Computed values

AuCuO2Sb2Se2 in P-4m2, tetragonal / DFT (PBEsol) / volume: 16.8 Å³/atom
fcc argon in Fm-3m, cubic / rVV10 / volume: 34.2 Å³/atom
Co2Pd6Ni in Fmmm, -1.5% biaxial strain in the (001) plane / EAM (force field) / volume: 13.6 Å³/atom
CuO3ScZn in P3m1, trigonal / r2SCAN+D3(BJ) / volume: 10.6 Å³/atom
Ge3S2Se3Sn2 in R3m, rhombohedral / PET-OMat-S (machine-learned potential) / volume: 24.5 Å³/atom
Al2Ga2NP3 in P3m1, trigonal, +3% [0001] uniaxial strain / GFN1-xTB (tight binding) / volume: 20.1 Å³/atom
FeGeO2 in P4/nmm, tetragonal / r2SCAN+rVV10 (remark: not the ground state) / volume: 13.8 Å³/atom
GePt6Si2 in Fmmm, orthorhombic, +1.6% biaxial strain parallel to (001) / PET-OMAD-S (machine-learned potential) / volume: 15.9 Å³/atom
CsKH2Cl4 in I422 / HSE06 hybrid DFT / volume: 28.3 Å³/atom
C7H8N4Te in P21, at 3 GPa / HSE06+D3 / volume: 9.2 Å³/atom
spinel O4Ti2Zn, +2% biaxial strain parallel to (111) / PET-MAD-S 1.6 (machine-learned potential) / volume: 10.9 Å³/atom
As4B3In4P3 in R3m, rhombohedral, at a pressure of 4.5 GPa / r2SCAN meta-GGA / volume: 19.8 Å³/atom
AsPSb2Sc4 in P-3m1, trigonal / HSE06 hybrid DFT / volume: 22.4 Å³/atom
COTe in R3m, rhombohedral / rVV10 / volume: 26.2 Å³/atom
Pb3Sr in Pm-3m, cubic / HSE06 hybrid DFT / volume: 31.2 Å³/atom; vs observed: Pb3Sr (P4/mmm): volume = 30.84 Å³/atom (diffraction)
β′-AgCd, +2.25% biaxial strain parallel to (001) / PET-OMat-S (machine-learned potential) / volume: 19.6 Å³/atom; vs observed: unstrained AgCd (Pm-3m): volume = 18.46 Å³/atom (diffraction)
Fe2KSe2 in I4/mmm, tetragonal / revTPSS / volume: 20.3 Å³/atom
Zr3PtPdNiGa3 in P-62m / r2SCAN meta-GGA / volume: 16.9 Å³/atom
F3GaH3N in Aem2, orthorhombic, +2.25% biaxial strain parallel to (010) / r2SCAN meta-GGA / volume: 9.2 Å³/atom; vs observed: unstrained F3GaH3N (Aem2): volume = 9.14 Å³/atom (diffraction)
Cd2Hg4S3Se3 in P1, triclinic / Stillinger-Weber (force field) / volume: 26.5 Å³/atom
AlAs3Ga3P in P3m1, trigonal / r2SCAN meta-GGA / volume: 22.2 Å³/atom
MnPd2Sc in P4/mmm, tetragonal / MACE-MPA-0 (machine-learned potential) / volume: 16.2 Å³/atom
HfMo2Se6 in C2/m, monoclinic / r2SCAN+rVV10 / volume: 22.5 Å³/atom
CMn2Sb in P6_3/mmc, hexagonal / AM05 / volume: 12.5 Å³/atom
Mg4Se5Sn in R-3m, rhombohedral / MACE-MPA-0 (machine-learned potential) / volume: 22.3 Å³/atom
Ba2CaF2Se2 in P-4m2, tetragonal / DFT (PBEsol) / volume: 26.0 Å³/atom
CS2 in Cmce / rVV10 / volume: 24.6 Å³/atom
Cu5SnSi in P4/mmm, -1% uniaxial strain along [110] / DFT (PBEsol) / volume: 13.7 Å³/atom
AuClI2Rb4 in Cmmm, orthorhombic / HSE06 hybrid DFT / volume: 47.0 Å³/atom
Mg5Zn in Pmma, orthorhombic / r2SCAN meta-GGA / volume: 21.0 Å³/atom
C10H6Se2 in P-1, triclinic / r2SCAN+D3(BJ) / volume: 11.6 Å³/atom; vs observed: volume = 12.25 Å³/atom (298 K, diffraction)
Al3Ga3N5Sb in Pmm2, orthorhombic / SevenNet-0 (machine-learned potential) / volume: 13.9 Å³/atom